Within r2SCAN, ordered Cs0.5K0.5InO in Cm (shear strain of +1.2% between the [001] and [010] directions) (remark: without LO-TO splitting) is found to have a top optical phonon of 399 cm-1.
Within SevenNet-l3i5+D3(BJ) (machine-learned potential), PGaO2S in P4mm (remark: without LO-TO splitting) is found to have a top optical phonon of 568 cm-1.
PbGe2Te3 in Cm was studied in HSE12 (remark: doubtful), where its mean electron mass equals 0.25 m_e.
Within PBEsol, Hf3Zn2In in P4/mmm is found to have a density of states within about 0.2 eV of the Fermi level of 0.737 states/eV per atom.
Within PET-OMat-S (machine-learned potential), ScZr4NbSi4 in P4/m is found to have a volume of 18.3 Å³/atom.
MgGa2Ge in P4/mmm was studied in PBEsol (remark: doubtful), where its mean Fermi velocity equals 8.943 10⁵ m/s.
TaPt in P4/nmm (+3% biaxial strain in the (100) plane) was studied in MS-B86bl, where its computed band gap equals 0.00 eV. Experimentally, unstrained TaPt (phase not stated) has a band gap of 0 eV (a metal, no gap).
ordered K0.5Na0.5CaBr3 in R3 (fixed KNaSr2Br6 cell) was studied in MACE-MPA-0+D3(BJ) (machine-learned potential) (remark: without LO-TO splitting), where its top optical phonon equals 179 cm-1.
InAl3BP5 in R3m was studied in r2SCAN, where its energy of formation equals -0.40 eV/atom.
ordered Cs0.5Rb1.5KAs in P3m1 was studied in PBEsol, where its energy of formation equals -0.30 eV/atom.
Within PBEsol+D3(BJ), SiCN2 in Pmn21 (+1% isotropic strain within the (001) plane) is found to have a computed smallest direct gap of 2.089 eV.
CsLaS2 in P63/mmc was studied in HISS, where its volume equals 32.4 Å³/atom.
Ge2Sc2Se5 in R3m was studied in rVV10, where its density equals 4.664 g/cm³, its mean distance to the nearest neighbour equals 2.658 Å, its lattice constant a equals 3.878 Å, its lattice constant c equals 51.68 Å and its mean distance from the Sc site to its 6 nearest neighbours equals 2.748 Å.
Within PET-MAD-S 1.6 (machine-learned potential), Ba2BeAs2 in Cmc21 is found to have a shear modulus (Hill average) of 20.75 GPa, a Young's modulus (Hill average) of 52.48 GPa, a highest zone-centre vibration of the computed cell of 504.0 cm⁻¹, a Poisson's ratio (Hill average) of 0.265, a longitudinal speed of sound in a polycrystal of 3.723 km/s and a transverse speed of sound in a polycrystal of 2.106 km/s.
Within r2SCAN, Pt4AgTi4Cu in Pmm2 is found to have a mean distance from Ti to its 12 nearest neighbours of 2.802 Å.
Within HISS, MnP-type nickel monosilicide in Pnma (+1.5% uniaxial strain parallel to [010]) is found to have a computed band gap of 0.00 eV. Measurements on unstrained NiSi (Pnma) find a band gap of 0 eV (a metal, no gap).